First-principles data

According to r²SCAN, a (10-11)-oriented YFe3 surface in No. 166 has a surface energy γ of 1.72 J/m^2.

At the r²SCAN level, NaSr4GdAg6(AsO4)6 in No. 1 (remark: the magnetic order is undecided) shows a net magnetic moment μ of 0.17 Bohr magnetons per atom.

At the r2SCAN+U level, CuNiO2 in No. 12 shows an average volume per atom of 9.6 Å3/atom.

According to r2SCAN+rVV10, TlBa2F5 in No. 160 has a net magnetic moment μ of 0.00 Bohr magnetons per atom.

At the r²SCAN level, a (20-21)-oriented Ni2Zn3Sn2 surface in No. 194 (nonmagnetic calculation) (remark: perhaps lowered by a distortion) shows a surface energy γ of 0.92 J/m^2.

According to r²SCAN, 3C-SiC in F-43m has a shear modulus of elasticity of 203 GPa and an elastic modulus of 470 GPa. As measured, it has a shear modulus of 192 GPa (zinc blende (3C, beta), quoted earlier experiment) and a Young's modulus of 490 GPa (whiskers, mostly beta).

According to DD-r2SCANH with spin-orbit coupling, CsAgZrS3 in No. 63 has a DD-r²SCANH E_g(min. direct) − E_g(fundamental) of 0.00 eV.

At the r²SCAN level, Cs2KHgInTeS3 in No. 14 shows a ρ_calc of 4.29 g/cc, a formation energy ΔE_cp relative to the most competing phases of 41 meV/atom and a cohesive energy per atom of 2.84 eV/atom.

According to PBEsol, with faces that a learned potential relaxed and DFT didn't, KAgIn2S4 in I-42m (face: (0 0 1)) has a nanoparticle formation energy ΔE_f at a size of 5 nm, using slab models relaxed only with a machine-learned interatomic potential of -0.531 eV/atom.

According to r2SCAN+U, Mg3MnO4 in Pm-3m has an average volume per atom of 9.8 Å3/atom.

According to r²SCAN, a (001)-oriented AcRhSi3 surface in No. 12 has a surface energy γ of 1.09 J/m^2.

According to r²SCAN, Sn2GeO6 in No. 14 has a ρ_calc of 6.74 g/cc, a formation energy ΔE_cp relative to the most competing phases of 33 meV/atom and a cohesive energy per atom of 4.87 eV/atom.